Task: estimate the r2SCAN+rVV10 result for Mg₂CdZn₂Te₅ (I4̄m2, tetragonal).
Answer: volume 31.5 Å3/atom

Task: estimate the r2SCAN+rVV10 result for TiS2 (C2/m).
Answer: volume 20.7 Å3/atom
In experiments on TiS2 (P-3m1), the volume is 19.14 Å³/atom (diffraction).